At the LDA (VWN) level, a 2D sheet of TiZr₂S₆ (-2.4% in-plane uniaxial strain perpendicular to the shortest lattice vector) shows a calculated band gap E_g of 0.35 eV.
At the PBEsol level, rhombohedral Hf₂PtNiSn₂ [R3m] ((0001) in-plane biaxial strain of -0.75%) shows a volume per atom of 19.5 A^3/atom.
At the PET-OMat-S (machine-learned potential) level, monoclinic Pt₄GeSi₃ [Pm] (+1.2% [100] uniaxial strain) shows an energy difference ΔE with respect to the unstrained lattice of 0.629 meV/atom and a tension-positive uniaxial stress of 1.050 GPa.
According to r²SCAN, rhombohedral Cd₂Mg₂ZnTe₅ [R3m] has a ρ_calc of 4.875 g/cc, a mean nearest-neighbour distance of 2.760 Å, a cell parameter a of 4.546 Å, a lattice constant c of 55.78 Å and a mean distance d_avg of the 4 nearest atoms from the Mg site of 2.786 Å.
At the PBE+D3(BJ) level, a 2D sheet of In₄TeSeS₂ (remark: doubtful) shows an electron affinity (EA) of 4.18 eV.
According to PBE, a 2D sheet of ScSbSeTe₂ (uniaxially strained by +1% along a shortest lattice vector) (remark: doubtful) has an electron affinity (EA) of 5.01 eV.
At the r²SCAN level, cubic ScAg [Pm3̄m] (same cell size and shape as LaAg) (remark: without LO-TO splitting) shows an ω_max(Γ) of 49 cm-1.
At the LDA level, tetragonal zinc(II) iodide [P4₂/nmc] shows a Voigt–Reuss–Hill shear modulus of 9.20 GPa, a polycrystalline Young's modulus (Hill) of 23.60 GPa, a c11 of 52.74 GPa, a c12 of 3.55 GPa and a c13 of 10.96 GPa.
At the r²SCAN+D3(BJ) level, antifluorite dirubidium telluride [Fm3̄m] shows a Voigt–Reuss–Hill shear modulus of 5.41 GPa, a polycrystalline Young's modulus (Hill) of 14.28 GPa, a c11 of 20.89 GPa, a c12 of 9.53 GPa and a c44 of 5.23 GPa.
According to MACE-MPA-0 (machine-learned potential), orthorhombic BaSrZrTiO₆ [Pmm2] (+1.5% [001] uniaxial strain) has a volume per atom of 14.2 A^3/atom.
At the PBE level, hexagonal Ge₃Si₃N₈ [P6̄] ((0001) in-plane biaxial strain of +2%) shows a calculated lowest direct bandgap of 2.799 eV.
According to PBEsol, orthorhombic Mn₃Co₂NiGe₆ [Cmmm] has a cell parameter a of 4.994 Å, a b lattice parameter of 8.506 Å, a lattice constant c of 7.874 Å, a ρ_calc of 7.717 g/cc and a mean nearest-neighbour distance of 2.430 Å.
According to vdW-DF-cx, hexagonal Al₂PI [P6̄m2] (same cell size and shape as Al₂PBr) has an electronic DOS in a window of about ±0.2 eV centered on the Fermi energy of 0.341 states/eV per atom.
At the SCAN level, monoclinic Sr₂ScTaO₆ [C2/c] (remark: doubtful: it includes the strain energy of another functional's geometry) shows an E_f of -3.55 eV per atom.
At the PBEsol level, rhombohedral Hf₃Ge₃N₈ [R3] shows an electron effective mass m* of 0.32 m₀.
According to PBE, HfCrN2 [P4/mmm] (remark: doubtful: it includes the strain energy of another functional's geometry) has an E_f of -1.08 eV per atom.
At the PBE level, a sheet of GeSb2STe3 (-1.5% uniaxial strain in its plane, at right angles to a shortest lattice vector) (remark: doubtful) shows an electron affinity (EA) of 4.44 eV.
According to r²SCAN, orthorhombic NiRh₂Al₅ [Pmm2] has an electronic DOS in a window of about ±0.2 eV centered on the Fermi energy of 0.374 states/eV per atom.
At the optB86b-vdW level, orthorhombic Pb₂GeSiO₈ [Cmm2] shows a volume per atom of 11.5 A^3/atom.
According to PET-OMAD-S (machine-learned potential), NbTaSi4 [F222] has a Voigt–Reuss–Hill shear modulus of 120.9 GPa and a polycrystalline Young's modulus (Hill) of 292.8 GPa.
According to MACE-MPA-0+D3(BJ) (machine-learned potential), SrPbTi2O6 [P4/mmm] (-1% biaxial strain in the (001) plane) has an energy difference ΔE with respect to the unstrained lattice of 2.756 meV/atom and a ⟨σ_∥⟩ (tension positive) of -3.710 GPa.
Experimentally, CsPbBr3 (Pm-3m) has a C44 of 2.45 GPa (at 420 K, by inelastic neutron scattering, on a single crystal). Experimentally, CsPbBr3 (Pnma) at ambient pressure has a Young's modulus of 15.8 GPa. According to PET-MAD-S 1.6+D3(BJ) (machine-learned potential), alpha-caesium lead bromide (under 2 GPa) has a Voigt–Reuss–Hill shear modulus of 10.03 GPa, a polycrystalline Young's modulus (Hill) of 27.02 GPa, a c11 of 64.71 GPa, a c12 of 11.87 GPa, a c44 of 4.53 GPa and a ν (Hill average) of 0.347.
At the PBEsol level, monoclinic Pt₃NiGe₂Si₂ [Pm] (-1.2% [001] uniaxial strain) shows a cell parameter a of 5.542 Å, a b lattice parameter of 7.218 Å, a lattice constant c of 5.919 Å, a ρ_calc of 11.86 g/cc, a mean nearest-neighbour distance of 2.399 Å and a shortest center-to-vertex distance in the Si coordination polyhedron of 2.345 Å.
At the vdW-DF-C09 level, tetragonal PbSnNb₂O₆ [P4/mmm] shows an E_f of -2.24 eV per atom.
At the SevenNet-l3i5 (machine-learned potential) level, CdZnO2 [P3m1] (-1.5% biaxial strain in the (0001) plane, other dimensions held) shows an energy difference ΔE with respect to the unstrained lattice of 4.738 meV/atom and a ⟨σ_∥⟩ (tension positive) of -3.554 GPa.
According to HSE06@PBE, monoclinic PbGe₂SiO₈ [C2] has a calculated band gap E_g of 3.22 eV.
At the PBEsol level, ErAs [Fm-3m] (remark: not the ground state) shows an electronic DOS in a window of about ±0.2 eV centered on the Fermi energy of 3.790 states/eV per atom, a mean Fermi velocity ⟨v_F⟩ of 0.700 10⁵ m/s, a DOS spin polarization near E_F of -90.91 % and a largest atomic spin magnetic moment of 2.634 μB.
At the HSE06 level, rhombohedral PbMgSeTe [R3m] (same cell size and shape as PbCdSeTe) shows a calculated band gap E_g of 0.94 eV.
Experiment gives PbTe (Fm-3m) at ambient pressure a volume of 33.73 Å³/atom (diffraction). At the PBEsol level, rock-salt PbTe [Fm-3m] (at 1 GPa) shows a volume per atom of 32.7 A^3/atom.
At the HSE06@PBE level, hexagonal CdMgS₂ [P6̄m2] shows a calculated lowest direct bandgap of 2.213 eV.
When Si3N4 (amorphous) is measured, the electron mass is 0.5 m_e (film, approximate value). According to GFN1-xTB (tight binding), willemite-II trisilicon tetranitride (-1.5% [111] uniaxial strain) has an electron effective mass m* of 0.77 m₀.
At the PBE+D3(BJ) level, trigonal Hf₂ZrS₅Te [P3m1] ((0001) in-plane biaxial strain of +1.6%) (remark: doubtful) shows an electronic DOS in a window of about ±0.2 eV centered on the Fermi energy of 0.145 states/eV per atom.